Q: What does DFT (PBE) give for a (112̄0) slab of ordered Ga₀.₂Al₀.₈As (R3m) (slab thickness = 8.1 Å)?
A: The VBM depth below vacuum is 5.3 eV.

Q: What does DFT-LDA give for a sheet of alpha-GeSe (Pnma) (1 layer)?
A: The VBM depth below vacuum is 4.9 eV.
In the lab, GeSe (orthorhombic layered, Pnma) shows an ionisation energy of 5.48 eV (XPS).

Task: estimate the DFT (PBE) result for a (100) slab of SnSi₂Ge₃ (I4̄m2) (6.1 Å layer with hydrogen surface passivation).
Answer: VBM depth below vacuum 4.5 eV

Task: estimate the DFT (PBEsol) result for the (11-20) surface of InAlN2 (P3m1) (6.6 Å film).
Answer: VBM depth below vacuum 5.5 eV

Task: estimate the LAK result for a (110)-cut slab of mercury selenide (thickness: approx. 9 Å).
Answer: VBM depth below vacuum 5.5 eV

Q: What does DFT (r2SCAN) give for a (010) slab of orthorhombic silver indium sulfide (slab thickness = 16.3 Å)?
A: The VBM depth below vacuum is 6.0 eV.

Task: estimate the DFT (r2SCAN) result for a (001) slab of tetragonal scheelite bismuth vanadate (I4₁/a) (slab thickness = 11.6 Å).
Answer: VBM depth below vacuum 7.5 eV

Task: estimate the DFT (r2SCAN) result for the (10-10) surface of K2PtF6 (P-3m1) (20.4 Å film).
Answer: VBM depth below vacuum 6.3 eV

Task: estimate the DFT (PBE) result for a (110) slab of gallium antimonide (slab thickness = 13.2 Å).
Answer: VBM depth below vacuum 4.5 eV
In the lab, it shows an ionisation energy of 4.76 eV (single crystal, (110) face, photoelectric threshold).

Q: What does DFT (PBE) give for a (100) slab of ordered InSb₀.₅As₀.₅ (P4̄m2) (slab thickness = 20.4 Å)?
A: The VBM depth below vacuum is 4.6 eV.

Task: estimate the DFT (PBEsol) result for a (112̄0) slab of AuGaTe₂ (R3m) (slab thickness = 4.5 Å).
Answer: VBM depth below vacuum 5.4 eV

Q: What does PBE+D3(BJ) give for a sheet of MoSTe (Cm) (1 layer)?
A: The VBM depth below vacuum is 5.1 eV.